{"formula": "Ta2O5", "sg": "Pmmn", "xc": "GGA-PBEsol", "theoretical VBM–CBM gap [eV]": 2.13, "experiment": "Ta2O5 (phase not stated): band gap = 4.0 eV (approximate)"}
{"formula": "Sn3S2Se", "sg": "C2/m", "xc": "HSE06@PBE", "theoretical direct band gap [eV]": 0.532}
{"formula": "MnZnTiO4", "sg": "Imma", "case": "+0.75% uniaxial deformation along [001]", "xc": "DFT-LDA", "net spin moment [μB/atom]": 0.69}
{"formula": "ZnS", "sg": "P3m1", "case": "-3.6% uniaxial strain along [0001], other dimensions held", "xc": "GGA-PBEsol", "average nearest-neighbor distance [Å]": 2.283, "shortest Zn–neighbor distance in the first coordination shell [Å]": 2.281, "maximum first-shell Zn–neighbour separation r_max [Å]": 2.298}
{"formula": "In2O", "sg": "Pn-3m", "xc": "WC", "mean atomic volume [Å³ per atom]": 21.0}
{"formula": "rock-salt PbSe", "sg": "Fm-3m", "case": "-1.6% uniaxial deformation along [110]", "xc": "GGA-PBEsol", "mean atomic volume [Å³ per atom]": 28.3, "experiment": "unstrained PbSe (Fm-3m): volume = 28.67 Å³/atom (298 K, diffraction)"}
{"formula": "ordered Ge0.125Si0.875", "sg": "R3m", "case": "+3% uniaxial deformation along [0001]", "xc": "GFN1-xTB (tight binding)", "remark": "doubtful: the gap is so narrow that the bands may be inverted", "direction-averaged hole mass m_h (harmonic mean) [m_0]": 0.298}
{"formula": "KHgSb", "sg": "P6_3/mmc", "xc": "GGA-PBE", "mean atomic volume [Å³ per atom]": 36.4}
{"formula": "B2 IrAl", "sg": "Pm-3m", "xc": "BLYP", "remark": "doubtful", "DOS near E_F (about ±0.2 eV) [states/eV per atom]": 0.248}
{"formula": "Ti2PtPdSi4", "sg": "Pm", "case": "+2% uniaxial deformation along [010]", "xc": "GGA-PBE", "DOS near E_F (about ±0.2 eV) [states/eV per atom]": 0.442, "energy relative to the unstrained structure [meV per atom]": 1.450, "stress along the uniaxial loading direction (positive for tension) [GPa]": 1.657}
{"formula": "rhombohedral BaTiO3", "case": "-2% uniaxial deformation along [0001]", "xc": "GW (G0W0 from PBEsol)", "theoretical VBM–CBM gap [eV]": 4.11, "experiment": "unstrained BaTiO3 (P4mm): band gap = 3.2 eV"}
{"formula": "Pt3SSe5", "sg": "R3", "case": "ε_biax = -1.5% in the (0001) plane", "xc": "PBE+D3(BJ)", "strain perpendicular to the (0001) plane [%]": 2.344}
{"formula": "NbMo", "sg": "Pm-3m", "xc": "SevenNet-l3i5 (machine-learned potential)", "polycrystalline longitudinal sound velocity [km s⁻¹]": 5.473, "shear sound speed (polycrystalline) [km s⁻¹]": 2.127, "Debye temperature from elastic wave velocities [K]": 278.8, "experiment": "Nb0.5Mo0.5 (alloy, bcc, Im-3m): Debye temperature = 380 K (calorimetric)"}
{"formula": "Sn4ZrGe3", "sg": "P3m1", "xc": "DFT-LDA", "remark": "doubtful: the gap is so narrow that the bands may be crossed or inverted", "theoretical VBM–CBM gap [eV]": 0.10}
{"formula": "LaAuO2", "sg": "R-3m", "xc": "revTPSS", "theoretical VBM–CBM gap [eV]": 2.68}
{"formula": "BaPbSn2O6", "sg": "P4/mmm", "xc": "MACE-MPA-0 (machine-learned potential)", "mean atomic volume [Å³ per atom]": 14.3}
{"formula": "KNi2Se2", "sg": "I4/mmm", "case": "ε_biax = +1.6% in the (001) plane", "xc": "PET-OMat-S (machine-learned potential)", "energy relative to the unstrained structure [meV per atom]": 0.902, "half-trace of the in-plane stress tensor (compression negative) [GPa]": 0.438}
{"formula": "ordered Cd0.5Zn0.5Te", "sg": "P3m1", "xc": "r2SCAN meta-GGA", "mean atomic volume [Å³ per atom]": 31.9}
{"formula": "cubic perovskite RbMgF3", "xc": "DFT-LDA", "ε(0)": 5.8}
{"formula": "antifluorite Li2Te", "xc": "r2SCAN meta-GGA", "lowest zone-center optical phonon frequency (negative if imaginary) [cm⁻¹]": 251.2, "average high-frequency dielectric constant": 4.559, "isotropically averaged refractive index n(λ → ∞)": 2.135, "birefringence Δn (n_e − n_o)": 0.000}
{"formula": "CoGa3", "sg": "P4_2/mnm", "case": "-1% uniaxial deformation along [001]", "xc": "GGA-PBEsol", "average lateral strain [%]": 0.267}
{"formula": "Na6Se2O8FCl", "sg": "Fm-3m", "xc": "SevenNet-l3i5 (machine-learned potential)", "Hill shear modulus [GPa]": 20.11, "Hill Young's modulus E_H [GPa]": 51.17, "c11 [GPa]": 60.76, "c12 [GPa]": 25.79, "c44 [GPa]": 22.08, "Poisson's ratio from the Hill-averaged bulk and shear moduli": 0.272}
{"formula": "Al2Co", "sg": "P4/mmm", "xc": "GGA-PBEsol", "mean atomic volume [Å³ per atom]": 14.7}
{"formula": "CoPdPt", "sg": "I4mm", "xc": "MACE-MPA-0 (machine-learned potential)", "c44 [GPa]": 112.4}
{"formula": "CuZnO2", "sg": "P3m1", "xc": "GGA-PBEsol", "DOS near E_F (about ±0.2 eV) [states/eV per atom]": 0.658, "⟨v_F⟩ [10⁵ m/s]": 2.167, "relative energy vs. the R3m polymorph [meV per atom]": 3.14}
{"formula": "CoMn", "sg": "P-3m1", "xc": "MACE-MPA-0 (machine-learned potential)", "mean atomic volume [Å³ per atom]": 10.7}
{"formula": "ZrWTe8", "sg": "P422", "xc": "GGA-PBEsol", "DOS near E_F (about ±0.2 eV) [states/eV per atom]": 0.278}
{"formula": "Zr2Br3Cl5", "sg": "P1", "case": "+2% biaxial strain in the (001) plane", "xc": "HSE06 hybrid DFT", "theoretical VBM–CBM gap [eV]": 4.24}
{"formula": "CaV2P2O10", "sg": "Fdd2", "xc": "r2SCAN meta-GGA", "highest spin moment of any atom [μB]": 1.090, "experiment": "ordered moment = 0.9 μB (powder, for V, 1.8 K, saturation magnetization per V)"}
{"formula": "TaAlAs", "sg": "C2", "xc": "GGA-PBE", "remark": "doubtful: it includes the strain energy of another functional's geometry", "E_f [eV/atom]": -0.25}
{"formula": "wurtzite Si0.5Ge0.5", "case": "ε_biax = -1.2% in the (11-20) plane", "xc": "GFN1-xTB (tight binding)", "energy relative to the unstrained structure [meV per atom]": 3.166, "half-trace of the in-plane stress tensor (compression negative) [GPa]": -1.829}
{"formula": "beta-ZrNCl", "xc": "rev-vdW-DF2", "direction-averaged hole mass m_h (harmonic mean) [m_0]": 0.931}